formula  space group  case  theory  theoretical band gap [eV]  measured
cubic yttrium hexaboride (YB₆)  Pm3̄m, no. 221  cell parameters taken from LaB₆  AM05  0.00  -
alpha-calcium metal  -  (111)-plane biaxial strain: +2%, cell clamped out of plane  DFT-PBE  0.00  unstrained Ca (Fm-3m): band gap 0 eV (a metal, no gap)
orthorhombic K₂Li₂TeS  Imma, no. 74  -  HSEsol  3.48  -
cubic boron monoarsenide  F4̄3m, no. 216  -  mBJ  1.76  band gap 1.82 eV (cubic (zinc blende), single crystal, 300 K, UV-visible absorption)
zinc blende boron monophosphide  -  -2.4% uniaxial strain parallel to [111]  PBE0  2.59  unstrained BP (adamantine, F-43m): band gap 2.0 eV (300 K)
trigonal Ge₃Si  P3m1, no. 156  -3% biaxial strain parallel to (0001)  PBEsol0  1.06  -
trigonal barium magnesium antimonide (BaMg₂Sb₂)  P3̄m1, no. 164  P = 3 GPa  DFT-PBEsol  0.75  -
NbMo3  Fm-3m  -  DFT-PBEsol  0.00  -
tetragonal magnesium zinc oxide (Mg₂ZnO₃)  I4/mmm, no. 139  +2.25% biaxial strain parallel to (001)  GW (G₀W₀@PBE)  4.29  -
hexagonal H₂CdO₂  -  (0001)-plane biaxial strain: +2%, cell clamped out of plane  r2SCAN+D3(BJ)  2.10  H2CdO2 (P-3m1): band gap 4.45 eV (nanostructure, 40 nm, optical absorption)
tetragonal magnesium difluoride  -  -  GLLB-SC  12.69  band gap 12.0 eV
WC-type tantalum(IV) carbide  P6̄m2, no. 187  -  DFT-PBEsol  0.00  -
tetragonal indium aluminum phosphide (InAl₂P₃)  I4̄m2, no. 119  cell parameters taken from GaAl₂P₃  mBJ  2.19  -
rhombohedral barium fluosilicate (BaSiF₆)  R3̄m, no. 166  -  DFT-PBEsol  7.64  -
rhombohedral MoSeTe  R3m, no. 160  -  PBE+D3(BJ)  0.56  -
cubic dipotassium monosulfide (K₂S)  Fm3̄m, no. 225  P = 4 GPa  DFT-PBEsol  2.71  -
trigonal AlCu intermetallic  P3m1, no. 156  -  DFT (LDA)  0.00  AlCu (C2/m): band gap 0 eV (metallic, no gap)
WC-type VN  P-6m2  -  DFT-PBE  0.00  VN (NaCl type, Fm-3m): band gap 0 eV (a metal, no gap)
orthorhombic lithium palladium oxide (Li₂PdO₂)  Immm, no. 71  -0.75% uniaxial strain parallel to [010]  PBE0@PBE  3.82  -
tetragonal ZrNb₂CN₂  I4/mmm, no. 139  -  DFT-PBEsol  0.00  -
cristobalite-type boron orthophosphate  -  -  HSE06@PBE  9.41  -
hexagonal potassium tin arsenide (KSnAs)  P6₃mc, no. 186  -  GW (G₀W₀@PBE)  0.74  band gap 0.65 eV (powder, diffuse reflectance)
ZrHfCN  P4/mmm  -  DFT-PBE  0.00  -
NaZnAs  P4/nmm  -2.25% biaxial strain in the (001) plane  HSE06@PBE  1.21  -